Experiment gives InRuSc2 (P4/mmm) at ambient pressure a volume of 19.23 Å³/atom (293 K, diffraction). According to mBEEF, InRuSc2 in P4/mmm, no. 123 (at a pressure of 3 GPa) has a volume of 18.8 Å³/atom.
At the DFT (PBEsol) level, MoRu2 in P63/mmc shows a volume of 14.0 Å³/atom.
According to SevenNet-0+D3(BJ) (machine-learned potential), CdMgS3TeZn2 in Cm, no. 8 has a volume of 23.6 Å³/atom.
According to r²SCAN+D3(BJ)-ATM, C14 Be2Mo in P63/mmc has a volume of 10.3 Å³/atom.
According to HISS, GaInPSb in R3m, no. 160 has a volume of 26.8 Å³/atom.
At the optB88-vdW level, GeNa2SnTe4 in Fmm2, no. 42 shows a volume of 37.5 Å³/atom.
According to r²SCAN+rVV10+SOC, Ag2CsF6Rh in R-3, no. 148 (under uniaxial strain of +0.8% in the [11-20] direction) has a volume of 17.1 Å³/atom.
At the OFR2 level, LiLuNiSn in F-43m, no. 216 shows a volume of 16.3 Å³/atom.
According to PET-OMat-S (machine-learned potential), Cl6KRb2Tl in R-3, no. 148 has a volume of 34.6 Å³/atom.
At the HSEsol level, Ag2CdSe4 in I41/a, no. 88 (at a pressure of 2 GPa) (remark: doubtful: the cell's symmetry or starting geometry may have kept it from a lower structure) shows a volume of 21.5 Å³/atom.
According to r²SCANh, Pb4SSe2Te in R3m, no. 160 has a volume of 29.9 Å³/atom.
According to r²SCAN+SOC, Sc4As3Se in Cmmm has a volume of 20.5 Å³/atom.
According to DFT (PBEsol), MgRh4Zn3Zr4 in I4mm, no. 107 has a volume of 16.3 Å³/atom.
According to TPSSh, half-Heusler RhScTe (under biaxial strain of +2.25% in the (001) plane) has a volume of 21.0 Å³/atom.
According to DFT (PBEsol), MnO3Sr2 in C2/m, no. 12 has a volume of 14.2 Å³/atom.
At the HSE06 hybrid DFT level, Al2VZn in I-4m2, no. 119 shows a volume of 14.3 Å³/atom.